Task: estimate the PET-MAD-S 1.6 (machine-learned potential) result for Hf2AuCuSi4 (P-4m2).
Answer: mean atomic volume 15.9 A^3/atom

Task: estimate the LDA result for ZnMgGe$_{4}$O$_{10}$ (Amm2).
Answer: mean atomic volume 10.7 A^3/atom

Q: What does MACE-MPA-0 (machine-learned potential) give for the cadmium lanthanum tantalum nitride Cd$_{2}$LaTaN$_{4}$ (I-4m2)?
A: The mean atomic volume is 14.3 A^3/atom.

Q: What does r2SCAN give for the strontium bismuth tantalum oxide Sr$_{2}$BiTaO$_{6}$ (R-3)?
A: The mean atomic volume is 14.9 A^3/atom.

Task: estimate the GFN1-xTB (tight binding) result for Mo$_{2}$SSe$_{3}$ (Imm2) ((010)-plane biaxial strain: +2%) (remark: doubtful: it relaxed to a cell whose proportions differ from the given one's by over 8%).
Answer: mean atomic volume 20.3 A^3/atom

When Al2Ti (Cmmm) is measured, the volume is 16.09 Å³/atom (diffraction).
Task: estimate the PET-OMAD-S (machine-learned potential) result for ZrGa2-type Al$_{2}$Ti.
Answer: mean atomic volume 15.6 A^3/atom

Task: estimate the PBE result for Ga4Al2P3Sb3 (P-4m2) (-2.4% uniaxial strain along [110]).
Answer: mean atomic volume 24.9 A^3/atom

Q: What does rigid-ion Morse (force field) give for the manganese nickel oxide Mn$_{2}$NiO$_{3}$ (P-3m1) (-0.8% axial strain in the [0001] direction)?
A: The mean atomic volume is 10.3 A^3/atom.

Experimentally, AlCu (C2/m) at ambient pressure has a volume of 14.03 Å³/atom (diffraction).
Q: What does optB86b-vdW give for AlCu (Pm-3m) (at 8 GPa)?
A: The mean atomic volume is 12.4 A^3/atom.

As measured, InTe (Fm-3m) has a volume of 29.22 Å³/atom (diffraction).
Q: What does MACE-MPA-0+D3(BJ) (machine-learned potential) give for InTe (indium monotelluride) (P6$_{3}$/mmc)?
A: The mean atomic volume is 35.3 A^3/atom.

Q: What does MACE-MPA-0 (machine-learned potential) give for the magnesium cadmium zinc telluride Mg$_{2}$CdZnTe$_{4}$ (Pm)?
A: The mean atomic volume is 34.0 A^3/atom.

Experiment gives Li2O (Fm-3m) a volume of 8.26 Å³/atom (diffraction).
Q: What does r2SCAN give for Li$_{2}$O (lithium oxide) (Pn-3m)?
A: The mean atomic volume is 11.8 A^3/atom.

Task: estimate the PBE result for the vanadium molybdenum nitride VMoN$_{2}$ (P4/mmm).
Answer: mean atomic volume 9.7 A^3/atom

Q: What does MACE-MPA-0 (machine-learned potential) give for Zn$_{2}$CdMgSi$_{2}$O$_{8}$ (C2) ((010)-plane biaxial strain: -0.5%)?
A: The mean atomic volume is 12.5 A^3/atom.

Measurements on Co (Fm-3m) find a volume of 11.13 Å³/atom (291 K, diffraction).
Q: What does PBE give for β-cobalt?
A: The mean atomic volume is 11.0 A^3/atom.

Q: What does PBEsol give for zinc-blende SiGe?
A: The mean atomic volume is 21.3 A^3/atom.

Experimentally, Zn13Fe (C2/m) has a volume of 14.66 Å³/atom (293 K, diffraction).
Q: What does AM05 give for zeta phase Zn$_{13}$Fe?
A: The mean atomic volume is 13.3 A^3/atom.

Task: estimate the SevenNet-l3i5 (machine-learned potential) result for the Na-Bi compound Na$_{3}$Bi$_{2}$ (C2/c) (+1.2% axial strain in the [100] direction).
Answer: mean atomic volume 31.8 A^3/atom

As measured, NaMo6Se8 (R-3) at ambient pressure has a volume of 20.66 Å³/atom (300 K, diffraction).
Task: estimate the PET-OMat-S (machine-learned potential) result for NaMo6Se8 (R-3) (at 4 GPa).
Answer: mean atomic volume 19.7 A^3/atom

Task: estimate the PET-MAD-S 1.6 (machine-learned potential) result for the indium aluminum nitride In$_{5}$AlN$_{6}$ (P3m1).
Answer: mean atomic volume 14.7 A^3/atom

Task: estimate the PBEsol result for SnAl2HfO6 (R3).
Answer: mean atomic volume 10.6 A^3/atom

Experiment gives unstrained BN (F-43m) a volume of 5.91 Å³/atom (diffraction).
Q: What does LDA give for BN (P-6m2) (-3% biaxial strain in the (0001) plane)?
A: The mean atomic volume is 8.1 A^3/atom.

As measured, unstrained ZrN (Fm-3m) has a volume of 11.99 Å³/atom (diffraction).
Q: What does r2SCAN give for ZrN (zirconium nitride) (P6$_{3}$/mmc) (+0.5% axial strain in the [0001] direction)?
A: The mean atomic volume is 12.6 A^3/atom.

Task: estimate the PET-OMat-S (machine-learned potential) result for the tin silicide SnSi$_{9}$ (R3m).
Answer: mean atomic volume 21.7 A^3/atom

Q: What does PET-MAD-S 1.6 (machine-learned potential) give for Zn5S3Se2 (R3m)?
A: The mean atomic volume is 20.8 A^3/atom.

Experimentally, unstrained NiSi (Pnma) has a volume of 12.10 Å³/atom (diffraction).
Q: What does PBE give for MnP-type NiSi (Pnma) (-1% biaxial strain in the (100) plane)?
A: The mean atomic volume is 12.1 A^3/atom.

Q: What does r2SCAN give for the calcium zinc oxide CaZnO$_{2}$ (Cmmm)?
A: The mean atomic volume is 15.2 A^3/atom.

As measured, unstrained Ni (Fm-3m) has a volume of 10.94 Å³/atom (293 K, diffraction).
Q: What does ADP (force field) give for hcp Ni (P63/mmc) (-1.6% biaxial strain in the (11-20) plane)?
A: The mean atomic volume is 10.7 A^3/atom.

Task: estimate the PBE result for the yttrium rhenium iridium silicide YReIr$_{2}$Si$_{2}$ (Cmmm).
Answer: mean atomic volume 16.6 A^3/atom

Task: estimate the PBEsol result for ZrTiO$_{4}$ (zirconium titanate) (I-4m2) (-0.5% axial strain in the [110] direction).
Answer: mean atomic volume 12.8 A^3/atom

Task: estimate the PBEsol result for the indium aluminum nitride InAlN$_{2}$ (P3m1) (+3% axial strain in the [0001] direction).
Answer: mean atomic volume 13.1 A^3/atom

Q: What does r2SCAN give for the lithium zinc carbide LiZnC$_{12}$ (P6/mmm)?
A: The mean atomic volume is 11.9 A^3/atom.